A-type Gd2O3, Zr atom occupying a Gd lattice site, 1 in 12 / PBEsol / unit cell dimension a: 3.688 Å / cell length c: 5.822 Å / average distance from the dopant site to its 7 nearest neighbors: 2.222 Å / per-atom volume change ΔV/V_0: -0.999 %
CuMnVO4 (copper manganese vanadium oxide) (Cmcm, No. 63), Sn atom occupying a vanadium lattice site, 1 in 4 / r2SCAN (remark: not the ground state) / total spin magnetic moment of the cell: 19 Bohr magnetons / largest local spin magnetic moment μ_spin: 4.424 Bohr magnetons
CaF2 (calcium fluoride) (P-62m, No. 189), neutral interstitial H atom, 27-atom cell / SOGGA / total spin magnetic moment of the cell: 1 Bohr magnetons / largest local spin magnetic moment μ_spin: 0.275 Bohr magnetons
α-NaSbS2, (001) surface, 14.2 Å film / PET-OMAD-S+D3(BJ) (machine-learned potential) / surface energy σ: 0.5 J/m2
Hf2MoWO10 (hafnium molybdenum tungsten oxide) (Pm, No. 6) / SCAN / calculated energy gap: 1.3 eV
MgHf4N5 (magnesium hafnium nitride), film with its surfaces parallel to the (001) planes, about 9 Å thick ({100} on the underlying cubic axes), with Cd for the outermost Mg / rev-vdW-DF2 / work function Φ: 3.8 eV
NiCu8Ga6 intermetallic (R-3, No. 148), (0001) surface, 9.9 Å film / r2SCAN / DOS near E_F (about ±0.2 eV): 0.318 states/eV per atom
La3Rh2CuIn3 (P-62m), (10-10) surface, 6.5 Å film / HSE06 / calculated energy gap: 0.0 eV
Ag4CuIn intermetallic (P3m1, No. 156), neutral missing Ag atom (site 4 of 4), 24-atom cell, from the pure elements / LDA (remark: doubtful: it includes the strain energy of another functional's geometry) / E_f: 1.5 eV
Zr2NiSi2 (zirconium nickel silicide) (C2/m, No. 12), In atom occupying a Si lattice site (4-fold site), 1 in 12 / r2SCAN / unit cell dimension a: 9.801 Å / unit cell dimension b: 3.934 Å / cell length c: 9.573 Å / average distance from the dopant site to its 4 nearest neighbors: 2.544 Å / per-atom volume change ΔV/V_0: 2.134 %
K2PbSSe (P21/m, No. 11), (010) surface, 8.6 Å film / HISS / E_vac − E_CBM: 1.4 eV
SrMg2In6 intermetallic (Immm, No. 71), neutral missing Sr atom, 36-atom cell, from the pure elements / HSE06 (remark: doubtful: it includes the strain energy of another functional's geometry) / E_f: 2.3 eV
monoclinic wolframite ScNbO4, Ge atom occupying a Nb lattice site, 1 in 8 / HSE06 / calculated maximum gap around the Fermi energy: 3.873 eV / calculated gap between the highest occupied and lowest unoccupied levels: 0.568 eV / total spin magnetic moment of the cell: 1 Bohr magnetons / largest local spin magnetic moment μ_spin: 0.390 Bohr magnetons; vs measured: ScNbO4 (P2/c): optical gap 4.8 eV (from a fit with excitons, not a Tauc plot, at room temperature, by diffuse reflectance, on a powder)
Sc2MnTeO8 (Cmmm), Nb substituting for Te, 1 in 4 / PBEsol / ΔE_sub: -4.7 eV
Ag3AuS2 (Ibam), (010) surface, 19.0 Å film / r2SCAN / surface energy σ: 0.3 J/m2
TiW2Mn intermetallic (F-43m, No. 216), (110) surface, 8.6 Å film / BLYP / magnetic moment: 0.2 μ_B/atom
SrCa4Mg (P4/mmm), (110) surface, 8.5 Å film / HSE12s / work function Φ: 2.8 eV
Ga5PAs4 (I-4m2), (100) surface, 4.0 Å film / PBEsol / surface energy σ: 0.6 J/m2
Sc2TiB6 (scandium titanium boride) (P6/mmm, No. 191), (10-10) surface, 4.6 Å film / MACE-MPA-0 (machine-learned potential) / surface energy σ: 2.5 J/m2
VTe4 (vanadium telluride) (P4/nbm, No. 125), nanosheet, 2 layers / HSE06+D3(BJ) / calculated energy gap: 0.0 eV
TiN (titanium nitride), Sc atom occupying a Ti lattice site, 3.7% Sc / r2SCAN / DOS near E_F (about ±0.4 eV): 0.397 states/eV per atom
Sc4Co2Cu intermetallic (R-3m, No. 166), (0001) surface, 14.1 Å film / r2SCAN+rVV10 / DOS near E_F (about ±0.2 eV): 0.732 states/eV per atom
Sc3Hf2N4 (C2/m) / r2SCAN / average volume per atom: 13 Å³ per atom
Cd2MnSbO6 (C2/m, No. 12), Zn atom occupying a Cd lattice site, 1 in 8 / r2SCAN (remark: not the ground state) / total spin magnetic moment of the cell: 16 Bohr magnetons / largest local spin magnetic moment μ_spin: 3.464 Bohr magnetons